- α-copper(I) azide: LAK lattice constant a 8.675 Å, lattice constant c 5.818 Å; vs lab value: a = 8.653, c = 5.594 Å
- body-centered cubic silver phosphate: HSE06 hybrid DFT lattice constant a 6.067 Å; vs lab value: a = 6.004 Å (diffraction structure determination)
- gallium tribromide [P21/c]: HSE06 hybrid DFT volume 42.8 Å³ per atom; vs lab value: volume 32.76 Å³/atom (diffraction)
- Dy3Ga5O12 garnet: DFT-LDA electronic permittivity 4.17
- erbium chloride [C2/m]: HSE06+D3 (remark: 4f levels left out) calculated least direct gap 6.11 eV
- Heusler Co2TiAl [Fm-3m]: rev-vdW-DF2 magnetic moment 0.25 μB per atom; vs lab value: saturation moment per atom 0.185 μB (L2_1 Heusler)
- wurtzite aluminum nitride, at the r2SCAN geometry: r²SCAN with independent particles and r²SCAN's gap, at 589 nm refractive index 2.09, birefringence 0.0456; vs lab value: refractive index 2.15 (wurtzite, 300 K, infrared)
- In [I4/mmm]: optB86b-vdW isotropic shear modulus 7.80 GPa, isotropic Young's modulus 22.0 GPa, isotropic Poisson's ratio 0.408, elastic constant C11 66.4 GPa, elastic constant C12 22.8 GPa, elastic constant C13 33.6 GPa; vs lab value: shear modulus 3.68 GPa (A6), Young's modulus 10.79 GPa (tetragonal), Poisson's ratio 0.455 (A6 (tetragonal)), C11 45.35 GPa (bct, single crystal, 300 K), C12 39.7 GPa (bct, single crystal, 300 K), C13 40.5 GPa (single crystal, 293 K)